DFT results

When Pa2CoO6 in Pbcn, No. 60 is calculated with r2SCAN+U, the calculated smallest direct band-gap energy E_g,dir is 2.76 eV. We ran HSE06 on Co2Cs2O5 in R-3m, No. 166 and found that its calculated smallest direct band-gap energy E_g,dir is 3.02 eV and its crystal density is 4.39 g/cm³. When BiSrO2Br in I4mm, No. 107 is calculated with HSE06, the calculated smallest direct band-gap energy E_g,dir is 3.51 eV. When La2Ti2Ge2O11 in Cm is calculated with HSE06, the calculated smallest direct band-gap energy E_g,dir is 4.41 eV. When TaCrSr2O6 in I4/m, No. 87 is calculated with PBE, the calculated smallest direct band-gap energy E_g,dir is 1.48 eV. When Mg2AlSbO6 in R3 is calculated with HSE06, the calculated smallest direct band-gap energy E_g,dir is 5.58 eV. When KTbTe4 in P4/nbm is calculated with HSE06 (remark: 4f levels left out), the calculated smallest direct band-gap energy E_g,dir is 1.61 eV. We ran r2SCAN+U on delta-Mn2GeO4 and found that its calculated smallest direct band-gap energy E_g,dir is 1.50 eV. When RaLiF3 in Pm-3m, No. 221 is calculated with r2SCAN0, the calculated smallest direct band-gap energy E_g,dir is 10.37 eV, the crystal density is 7.23 g/cm³ and the decomposition energy ΔE_d (compound minus competing phases) is -22 meV per atom. We ran HSE06 on SnZrCd2O6 in R3, No. 146 and found that its calculated smallest direct band-gap energy E_g,dir is 3.70 eV. We ran HSE06+D3 on SCl8 in P1, No. 1 and found that its calculated smallest direct band-gap energy E_g,dir is 3.48 eV and its crystal density is 1.99 g/cm³. We ran HSE06 on La2PdPtBi2 in P-4m2 and found that its calculated smallest direct band-gap energy E_g,dir is 0.27 eV, its crystal density is 10.05 g/cm³ and its decomposition energy ΔE_d (compound minus competing phases) is 0 meV per atom. When Ag2Tm5Na3Te10 in P-3m1, No. 164 is calculated with HSEsol (remark: 4f levels left out), the calculated smallest direct band-gap energy E_g,dir is 2.26 eV. We ran HSE06 on In2CaS4 in Imma, No. 74 and found that its calculated smallest direct band-gap energy E_g,dir is 1.38 eV. Experimentally, In2CaS4 (Fd-3m) has a band gap of 1.98 eV. When Tl2CN2 in C2/m, No. 12 is calculated with HSE06, the calculated smallest direct band-gap energy E_g,dir is 2.19 eV. When CdNa2O2 in Pbcn, No. 60 is calculated with HSE06, the calculated smallest direct band-gap energy E_g,dir is 2.36 eV, the crystal density is 4.30 g/cm³ and the decomposition energy ΔE_d (compound minus competing phases) is 12 meV per atom. When AlFrHBr3 in P212121, No. 19 is calculated with HSE06+D3, the calculated smallest direct band-gap energy E_g,dir is 6.40 eV, the calculated E_gap with SO coupling is 6.27 eV, the crystal density is 4.31 g/cm³ and the decomposition energy ΔE_d (compound minus competing phases) is 10 meV per atom. When CdP4 in P21/c is calculated with PBE, the calculated smallest direct band-gap energy E_g,dir is 0.64 eV. Experiment gives CdP4 (P21/c) a band gap of 1.0 eV (monoclinic). We ran HSE06 on BaSc2ZrTe6 in P312 and found that its calculated smallest direct band-gap energy E_g,dir is 1.38 eV. When Na4Tl3FeO8 in C2/m is calculated with r2SCAN+U, the calculated smallest direct band-gap energy E_g,dir is 1.18 eV. When TiTl4O4 in Cm, No. 8 is calculated with HSE06, the calculated smallest direct band-gap energy E_g,dir is 1.35 eV and the crystal density is 8.42 g/cm³. We ran r2SCAN+U on Mo2O5 in C2/c, No. 15 and found that its calculated smallest direct band-gap energy E_g,dir is 0.93 eV. We ran r²SCAN on ZnBa2N2 in I4/mmm, No. 139 and found that its calculated smallest direct band-gap energy E_g,dir is 0.77 eV. We ran HSE06 on Ga2BaSb2O7 in R32, No. 155 and found that its calculated smallest direct band-gap energy E_g,dir is 4.65 eV. We ran r2SCAN+U on A-site-ordered perovskite Al4Mn3YO12 and found that its calculated smallest direct band-gap energy E_g,dir is 2.98 eV. We ran HSEsol on LiRb2As7 in R3, No. 146 and found that its calculated smallest direct band-gap energy E_g,dir is 2.21 eV, its crystal density is 3.68 g/cm³ and its decomposition energy ΔE_d (compound minus competing phases) is 28 meV per atom. When Cs2PdI6 in I4/mmm is calculated with PBE, the calculated smallest direct band-gap energy E_g,dir is 0.80 eV. When AlSrSiH in P3m1, No. 156 is calculated with HSE06, the calculated smallest direct band-gap energy E_g,dir is 1.73 eV. When BeO in F-43m, No. 216 is calculated with r²SCAN, the calculated smallest direct band-gap energy E_g,dir is 8.51 eV. Experimentally, BeO (P63mc) has a band gap of 10.6 eV. When MnBiO3 in C2/c, No. 15 is calculated with HSE06, the calculated smallest direct band-gap energy E_g,dir is 2.45 eV and the crystal density is 8.28 g/cm³. In the lab, it shows a band gap of 0.9 eV (monoclinic distorted perovskite, powder, soft X-ray emission and absorption). In the lab, MnBiO3 (perovskite) shows a density of 8.43 g/cm³ (from unit-cell volume). When γ-InSe in R3m, No. 160 is calculated with r²SCAN, the calculated smallest direct band-gap energy E_g,dir is 0.93 eV. Measurements on it find a smallest direct gap of 1.35 eV (rhombohedral). We ran HSE06 on MgLaLiSb2 in P3m1, No. 156 and found that its calculated smallest direct band-gap energy E_g,dir is 1.67 eV.